Computed values

[HSE06+D3] LaBiO2I2 (P4mm): volume = 23.9 Å³ per atom
[PBEsol] TlCs2Sb3 (P6_3/mmc, hexagonal): volume = 36.9 Å³ per atom
[r2SCAN] RuNbAs (Pnma, orthorhombic), NSP calculation: volume = 15.3 Å³ per atom
[PBE] InPb2Br5 (I4/mcm, tetragonal): volume = 33.2 Å³ per atom
[r2SCAN] Ba5Rh5Sn (P-6m2): volume = 29.1 Å³ per atom
[r2SCAN] SnPt2Mg2 (P4/mbm, tetragonal): volume = 17.7 Å³ per atom
[PBE] WMnO4 (F-43m, cubic): volume = 27.7 Å³ per atom [measured: WMnO4 (P2/c): volume = 11.58 Å³/atom (diffraction)]
[r²SCAN+rVV10] PtTl2S2 (Immm, orthorhombic): volume = 23.9 Å³ per atom